First-principles data

hexagonal LiSe (space group P6_3/mmc, no. 194) by RPBE (remark: doubtful: the gap is so narrow that the bands may be crossed or inverted) → computed band gap 0.12 eV
monoclinic GaLi3K2O4 (space group P2_1/c, no. 14), +0.8% equibiaxial strain in (001) by PET-OMat-S+D3(BJ) (machine-learned potential) → volume 12.3 Å³ per atom
orthorhombic MnCd2O4 (space group Fmmm, no. 69), under 5 GPa pressure by revPBE → net moment 0.00 μB per atom
monoclinic ordered FeGa1.5Al1.5 (space group P2/m, no. 10), +0.5% equibiaxial strain in (001) by DFT-PBE (remark: doubtful: the k-points may have missed a band edge, or a crossing of bands) → mean electron mass 1.06 electron masses
trigonal ordered HgSe0.5Te0.5 (space group P3m1, no. 156), in the Cd2SeTe lattice by DFT-PBEsol (remark: doubtful) → shear modulus (Hill average) 11.90 GPa, Young's modulus (Hill average) 33.06 GPa, elastic constant C11 65.85 GPa, elastic constant C12 45.75 GPa, elastic constant C13 36.10 GPa, elastic constant C33 80.94 GPa
rhombohedral Li9P2N (space group R-3m, no. 166) by WC → computed band gap 0.94 eV
rhombohedral AlBi2ScO6 (space group R-3, no. 148) by DFT-PBEsol → energy of formation -2.32 eV per atom
monoclinic La4N3F3 (space group P2/m, no. 10) by HSEsol → computed band gap 1.85 eV
monoclinic TaDyO4 (space group P2/c, no. 13) by DFT-r2SCAN (remark: not the ground state) → computed band gap 1.36 eV
trigonal WTaS3Se (space group P3m1, no. 156), -2% equibiaxial strain in (0001) by DFT (LDA) → density of states within about 0.2 eV of the Fermi level 0.454 states/eV per atom
GaBi5 (space group P-62m) by DFT-PBEsol → volume 28.7 Å³ per atom
In2BAl2N5 (space group R3m) by DFT-r2SCAN → computed smallest direct gap 1.009 eV
rhombohedral ordered Sn0.6Ge0.2Si0.2 (space group R3m, no. 160) by GFN1-xTB (tight binding) → volume 29.1 Å³ per atom
InS, sheet, -0.5% biaxial strain in its plane by DFT-PBE → hole mass (harmonic mean over directions) 0.583 m_e
trigonal MgPb2Se2Te (space group P-3m1, no. 164), under uniaxial strain of +0.8% in the [0001] direction by DFT (LDA) → hole mass (harmonic mean over directions) 0.220 m_e
CuAu-ordered In0.5Ga0.5P (space group P-4m2, no. 115) by PBEsol+D3(BJ) → volume 22.3 Å³ per atom
tetragonal Hg3Sn2Se4Te (space group I4mm, no. 107) by PET-MAD-S 1.6 (machine-learned potential) → elastic constant C44 14.29 GPa
Bi2Te3, two-dimensional structure, +0.5% in-plane biaxial strain by DFT-PBE → electron affinity 4.57 eV
rhombohedral SnMn2FeO6 (space group R3, no. 146) by BLYP (remark: not the ground state) → energy of formation -1.54 eV per atom
tetragonal MnBaPAs (space group I4/mmm, no. 139) by DFT-PBEsol → largest spin moment on one atom 2.816 μB
TaNbCrN3 (space group Imm2) by SevenNet-0 (machine-learned potential) → volume 10.3 Å³ per atom
InGaZnO4 (space group R3m) by CHGNet 0.3.0 (machine-learned potential) → volume 12.2 Å³ per atom
trigonal HgSiBi2 (space group P3m1, no. 156) by MACE-MPA-0 (machine-learned potential) → elastic constant C44 3.36 GPa, Poisson's ratio (Hill average) 0.453, longitudinal speed of sound in a polycrystal 2.057 km/s, transverse speed of sound in a polycrystal 0.601 km/s, elastic Debye temperature 61.77 K
2H-SiC (space group P63mc), at 10 GPa by DFT-PBEsol → volume 9.9 Å³ per atom [measured: SiC (P63mc) at ambient pressure: volume 10.34 Å³/atom (diffraction)]